When Ru2Ge (space group P63/mmc) is calculated with BEEF-vdW, the net moment is 0.32 μB/atom.
When CaMnPH (space group P63mc) (on the lattice of CaZnPH) is calculated with HSE06, the net moment is 1.25 μB/atom.
When Ru2Co5Ni (space group I4/mmm) is calculated with HSE06 (remark: doubtful: the cell isn't fully relaxed), the net moment is 1.88 μB/atom.
When monoclinic BaEu₂Cu₆Al₃ (space group C2/m) (+3.6% biaxial strain in the (010) plane) is calculated with HSE12s, the net moment is 1.27 μB/atom.
When Mn3Ir (space group I4/mmm) (+2.4% biaxial strain in the (001) plane, other dimensions held) is calculated with PBEsol, the net moment is 0.45 μB/atom.
When tetragonal TiNbCo₄Ag₂ (space group P4̄m2) is calculated with PBEsol+SOC, the net moment is 0.08 μB/atom.
We ran LDA on cubic MgMnAu₂ (space group Fm3̄m) and found that its net moment is 0.97 μB/atom.
When monoclinic DyHO₂ (space group P2₁/m) is calculated with OFR2, the net moment is 1.25 μB/atom.
When rhombohedral Cu₂CrBr₆ (space group R3) (on the lattice of Cu2CrCl6) is calculated with optPBE-vdW, the net moment is 0.22 μB/atom.
As measured, unstrained FeBr2 (P-3m1) has a saturation moment per atom of 1.416 μB (in a saturating field, 4.2 K, magnetization above the metamagnetic transition at 3.15 T). We ran r2SCAN+rVV10 on monoclinic FeBr₂ (ferrous bromide) (space group C2/m) (on the lattice of MnBr2) and found that its net moment is 0.00 μB/atom.
We ran PBEsol on tetragonal Ni₃Au₄ (space group I4/mmm) (-1.2% uniaxial strain along [100]) and found that its net moment is 0.14 μB/atom.
When FeAl5 (space group P-62m) (spins alternating (10-11) planes) is calculated with r2SCAN, the net moment is 0.00 μB/atom.
We ran r2SCAN on rhombohedral Ba₃NiO₄ (space group R3̄c) (+2% uniaxial strain along [0001]) and found that its net moment is 0.25 μB/atom.
We ran OFR2 on orthorhombic Mn₃Co₅ (space group Pmm2) (+4.5% biaxial strain in the (001) plane) (remark: doubtful) and found that its net moment is 0.51 μB/atom.
When trigonal Sn₂VMo₂Te₁₀ (space group P3̄m1) is calculated with HSE06, the net moment is 0.08 μB/atom.
We ran LC-ωPBE on rhombohedral LiOsCl₆ (space group R3̄) and found that its net moment is 0.38 μB/atom.
When tetragonal RuMn₂Al₃ (space group P4/mmm) is calculated with PBEsol+SOC, the net moment is 0.70 μB/atom.
We ran r2SCAN+rVV10 on monoclinic FeV₂TeSe₅ (space group Cm) (remark: doubtful) and found that its net moment is 0.21 μB/atom.
When orthorhombic VMoCu₁₄ (space group Imm2) (on the lattice of VMoNi14) is calculated with r2SCAN+rVV10, the net moment is 0.14 μB/atom.
We ran r2SCAN on monoclinic MgAg₂MnO₄ (space group P2/m) and found that its net moment is 0.38 μB/atom.
When tetragonal RuFe₂ZnC (space group P4/mmm) is calculated with PBEsol, the net moment is 0.77 μB/atom.
When tetragonal Sc₄ZrFe₅ (space group P4/mmm) (at 4 GPa) is calculated with r2SCAN+rVV10 (remark: doubtful), the net moment is 0.74 μB/atom.
We ran HSE06 on LaMnGe (space group P4/nmm) (+2% uniaxial strain along [001]) and found that its net moment is 1.27 μB/atom.
When monoclinic Au₃Ni₄ (space group C2/m) is calculated with mBEEF, the net moment is 0.47 μB/atom.